Crystal; Space group; System; Functional; Remark; Result; experimental value
Ag4Te11SI4; P1; intermediate defect pair; HSE06 hybrid DFT; -; "theoretical widest gap near the Fermi level 1.831 eV; theoretical gap between filled and empty levels 1.831 eV; interaction energy of the pair (negative for attraction) -0.025 eV"; -
epsilon-InSe; -; Sr atom occupying an In lattice site (SrIn) (site 2 of 2), on 1 of 16 sublattice sites; DD-r2SCANH; -; "theoretical widest gap near the Fermi level 1.073 eV; theoretical gap between filled and empty levels 1.073 eV; net spin moment of the cell 1 μB; largest spin moment on one atom 0.200 μB"; undoped InSe (P-6m2): band gap 1.31 eV (4 K, near-band-edge photoluminescence peak)
chalcopyrite CdGeP2; I-42d; F substituting for P, 1 in 16; TPSSh; -; "theoretical widest gap near the Fermi level 1.048 eV; theoretical gap between filled and empty levels 1.048 eV"; undoped CdGeP2 (I-42d): band gap 1.8 eV
Hf3Pd4Bi2Sb2; Fmm2; Sc atom occupying a Hf lattice site (ScHf) (site 2 of 2), on 1 of 9 sublattice sites; HSE06 hybrid DFT; -; "theoretical widest gap near the Fermi level 0.336 eV; theoretical gap between filled and empty levels 0.000 eV"; -
Sc2In2Al3N7; R-3m; P substituting for N (next to 3 Al and 3 Sc), 4.76% P; LAK; -; "theoretical widest gap near the Fermi level 1.543 eV; theoretical gap between filled and empty levels 1.543 eV"; -
Mg3Zn18S9P2Te10; Cm; small pair separation; r2SCAN meta-GGA; -; "theoretical widest gap near the Fermi level 1.491 eV; theoretical gap between filled and empty levels 0.000 eV"; -
trirutile-type Li2TiF6; -; O atom occupying a F lattice site (OF) (site 1 of 2), O doping level: 4.17%; HSE06 hybrid DFT; -; "theoretical widest gap near the Fermi level 3.605 eV; theoretical gap between filled and empty levels 3.605 eV; net spin moment of the cell 1 μB; largest spin moment on one atom 0.754 μB"; -
HgZn2SeTe2; Pm; -; r2SCANh; -; "theoretical widest gap near the Fermi level 1.016 eV; theoretical gap between filled and empty levels 1.016 eV"; -
Ga8Se3S5; P3m1; neutral missing Se atom (VSe) (site 2 of 3), 48-atom supercell; HSE06+D3; -; "theoretical widest gap near the Fermi level 1.274 eV; theoretical gap between filled and empty levels 1.274 eV"; -
Cs2NbSeCl5; I4mm; -; DD-RSH-CAM; -; "theoretical widest gap near the Fermi level 4.088 eV; theoretical gap between filled and empty levels 4.088 eV"; -
CsAu3S2; P-3m1; neutral O at an interstitial site (O_i), 36-atom supercell; r2SCAN meta-GGA; -; "theoretical widest gap near the Fermi level 1.976 eV; theoretical gap between filled and empty levels 1.976 eV"; -
PbSn2SSe2; I4/mmm; neutral missing Sn atom (VSn), 30-atom supercell; DFT-LDA; doubtful: the cells may differ in a second way, such as a distortion that only some of them made, so their differences needn't come from the stated change; "theoretical widest gap near the Fermi level 0.300 eV; theoretical gap between filled and empty levels 0.000 eV"; -
Ga4Al4P7As; Cm; -; DFT-LDA; -; "theoretical widest gap near the Fermi level 1.286 eV; theoretical gap between filled and empty levels 1.286 eV"; -
Ga4P3Sb; I-42m; neutral P vacancy (site 1 of 2), 32-atom cell; HSE06 hybrid DFT; doubtful: a missing or small moment may come from starting with too little spin, or none; "theoretical widest gap near the Fermi level 0.362 eV; theoretical gap between filled and empty levels 0.000 eV; net spin moment of the cell 0.000 μB; largest spin moment on one atom 0.000 μB"; -
CoB2SnO6; R-3; -; HSE06 hybrid DFT; -; "theoretical widest gap near the Fermi level 4.548 eV; theoretical gap between filled and empty levels 4.548 eV; largest spin moment on one atom 2.739 μB"; -
ZrTiFe2Ir2Al2; P-4m2; Ru atom occupying a Fe lattice site (RuFe), on 1 of 8 sublattice sites; HSE06 hybrid DFT; -; "theoretical widest gap near the Fermi level 1.515 eV; theoretical gap between filled and empty levels 1.515 eV"; -
La2SiO5; P2_1/c; Lu atom occupying a La lattice site (LuLa) (8-fold site), on 1 of 8 sublattice sites; DFT-LDA; -; "theoretical widest gap near the Fermi level 4.408 eV; theoretical gap between filled and empty levels 4.408 eV"; La2SiO5 (P21/c): optical gap 4.94 eV (undoped, indirect-allowed Tauc plot, diffuse reflectance)
zircon-type YVO4; -; Nb atom occupying an Y lattice site (Nb_Y), on 1 of 6 sublattice sites; DFT (PBEsol); -; "theoretical widest gap near the Fermi level 2.626 eV; theoretical gap between filled and empty levels 0.097 eV"; undoped YVO4 (I41/amd): band gap 3.7 eV (phosphor host, Eu activated)
K2SnHfSe4; P2/m; neutral missing Sn atom (VSn), 32-atom supercell; r2SCANh; -; "theoretical widest gap near the Fermi level 0.893 eV; theoretical gap between filled and empty levels 0.893 eV"; -
LaTl5S4; P-1; neutral Li at an interstitial site (Li_i), 30-atom supercell; HSE06 hybrid DFT; -; "theoretical widest gap near the Fermi level 1.082 eV; theoretical gap between filled and empty levels 0.000 eV"; -
K2Li2RhO4; C2/m; Se atom occupying an O lattice site (SeO) (3-fold site), on 1 of 16 sublattice sites; HSE06 hybrid DFT; -; "theoretical widest gap near the Fermi level 0.890 eV; theoretical gap between filled and empty levels 0.485 eV; net spin moment of the cell 4 μB; largest spin moment on one atom 0.717 μB"; -
Cd3HgZn2S6; P3m1; P atom occupying a S lattice site (PS) (site 5 of 6), on 1 of 18 sublattice sites; HSE06 hybrid DFT; -; "theoretical widest gap near the Fermi level 1.753 eV; theoretical gap between filled and empty levels 0.000 eV"; -
In4Se3S; Pmm2; neutral S antisite on the Se site (SSe) (site 3 of 3), 32-atom supercell; rev-vdW-DF2; -; "theoretical widest gap near the Fermi level 0.377 eV; theoretical gap between filled and empty levels 0.377 eV"; -
Ag2Ga2STe3; C2; As substituting for Te (site 1 of 2), 1 in 12; HSE06 hybrid DFT; -; "theoretical widest gap near the Fermi level 0.707 eV; theoretical gap between filled and empty levels 0.491 eV; net spin moment of the cell 1 μB; largest spin moment on one atom 0.304 μB"; -